DFT results

Al₄B₃As₇ [Imm2, orthorhombic] by TASK => hole mass (harmonic mean over directions) 0.238 m_e
wurtzite ZnS [P63mc], +2.4% shear strain between [1-100] and [11-20] by GGA-PBEsol => hole mass (harmonic mean over directions) 0.448 m_e, energy relative to the unstrained cell 1.141 meV/atom, shear stress 0.797 GPa [experiment: unstrained ZnS (P63mc): hole mass = 1.4 m_e (along c, top)]
C₈H₁₂ [C2/c, monoclinic] by HISS (remark: doubtful) => hole mass (harmonic mean over directions) 4.476 m_e
hexaiodobenzene (C₆I₆), -2.25% biaxial strain in the (001) plane, other dimensions held by rVV10 => hole mass (harmonic mean over directions) 1.054 m_e, energy relative to the unstrained cell 3.891 meV/atom, mean in-plane stress, positive in tension -1.217 GPa
Al₂Ge₂TeSe [P2/m, monoclinic] by rev-vdW-DF2 => hole mass (harmonic mean over directions) 0.243 m_e
Be₂Cd₃SSe₄ [I4̄m2, tetragonal], +1.5% biaxial strain in the (001) plane by mBJ => hole mass (harmonic mean over directions) 0.516 m_e
Cd2Zn5Te7 [R3m] by GGA-PBEsol => hole mass (harmonic mean over directions) 0.192 m_e
Cs₂InBiI₆ [R3̄, rhombohedral] by GGA-PBEsol => hole mass (harmonic mean over directions) 0.062 m_e
HfTeHI [R3m, rhombohedral], +4.5% shear strain between [1-100] and [0001] by SOGGA11 => hole mass (harmonic mean over directions) 0.606 m_e
RbYIn₂Cl₆ [R3, rhombohedral] by r²SCAN (remark: doubtful: it relaxed to a cell whose proportions differ from the given one's by over 8%) => hole mass (harmonic mean over directions) 7.413 m_e
In₂Al₄As₃P₃ [P3m1, trigonal], +1.5% biaxial strain in the (0001) plane by r²SCAN => hole mass (harmonic mean over directions) 0.292 m_e, energy relative to the unstrained cell 5.246 meV/atom, mean in-plane stress, positive in tension 2.363 GPa
InGa₄Al₂N₇ [R3m, rhombohedral] by r²SCAN => hole mass (harmonic mean over directions) 0.729 m_e
CS₂ [P4₂/mnm, tetragonal] by rVV10 (remark: doubtful) => hole mass (harmonic mean over directions) 1.055 m_e
GaAlBSb₃ [Cm, monoclinic] by AK13 => hole mass (harmonic mean over directions) 0.143 m_e
HfNF [R3̄m, rhombohedral] by GGA-PBEsol => hole mass (harmonic mean over directions) 1.364 m_e, shear modulus (Hill average) 66.43 GPa, Young's modulus (Hill average) 178.6 GPa, elastic constant C11 326.2 GPa, elastic constant C12 165.7 GPa
pyrochlore-type In₂Si₂O₇, +1% biaxial strain in the (001) plane by GGA-PBEsol (remark: doubtful) => hole mass (harmonic mean over directions) 1.585 m_e